Computed values

MoAlB MAB phase was studied in DFT (PBEsol) (remark: without LO-TO splitting), where its top zone-centre optical mode equals 777 cm⁻¹.
Within DFT (PBEsol), CaScSiH (P-6m2, no. 187) (remark: without LO-TO splitting) is found to have a top zone-centre optical mode of 1115 cm⁻¹.
monteponite (CdO) (biaxially strained by +0.75% in the (111) plane) was studied in DFT (PBEsol) (remark: without LO-TO splitting), where its top zone-centre optical mode equals 249 cm⁻¹. When unstrained CdO (rocksalt, Fm-3m) is measured, the highest zone-centre phonon is 262 cm⁻¹ (infrared measurements).
defect chalcopyrite HgGa2S4 was studied in PET-OMAD-S (machine-learned potential) (remark: without LO-TO splitting), where its top zone-centre optical mode equals 355 cm⁻¹.
Within EAM (force field), L1₁-ordered PtCu (+3% strain applied along the [0001] axis) (remark: without LO-TO splitting) is found to have a top zone-centre optical mode of 225 cm⁻¹.
W2VN3 (P-6m2, no. 187) was studied in r2SCAN meta-GGA (remark: without LO-TO splitting), where its top zone-centre optical mode equals 565 cm⁻¹.
Within DFT (PBEsol), CdMgSe2 (R3m, no. 160) (remark: without LO-TO splitting) is found to have a top zone-centre optical mode of 278 cm⁻¹.
Within DFT (PBEsol), wurtzite MgSe (P63mc, no. 186) (remark: without LO-TO splitting) is found to have a top zone-centre optical mode of 289 cm⁻¹.
Within PET-OMAD-S (machine-learned potential), ε-TiH2 (remark: without LO-TO splitting) is found to have a top zone-centre optical mode of 1348 cm⁻¹.
ZnHgSe2 (P3m1, no. 156) was studied in PBE+D3(BJ) (remark: without LO-TO splitting), where its top zone-centre optical mode equals 209 cm⁻¹.
Within PET-MAD-S 1.6 (machine-learned potential), rutile SnO2 (P42/mnm) (+1% uniaxial strain along [001]) (remark: without LO-TO splitting) is found to have a top zone-centre optical mode of 758 cm⁻¹. In experiments on unstrained SnO2 (rutile, P42/mnm), the highest zone-centre phonon is 777 cm⁻¹ (single crystal, B2g mode).
TiMo3 (Cmmm, no. 65) was studied in DFT (PBEsol) (remark: without LO-TO splitting), where its top zone-centre optical mode equals 258 cm⁻¹.
Within DFT (PBEsol), Zn3Ga2 (R-3m) (remark: without LO-TO splitting) is found to have a top zone-centre optical mode of 188 cm⁻¹.
Within DFT (PBEsol), LiAlGe (I41md) (remark: without LO-TO splitting) is found to have a top zone-centre optical mode of 385 cm⁻¹.
Mo2RuCu (P4mm) was studied in DFT (PBEsol) (remark: without LO-TO splitting), where its top zone-centre optical mode equals 231 cm⁻¹.
InBPSb (P3m1) was studied in DFT-LDA (remark: without LO-TO splitting), where its top zone-centre optical mode equals 675 cm⁻¹.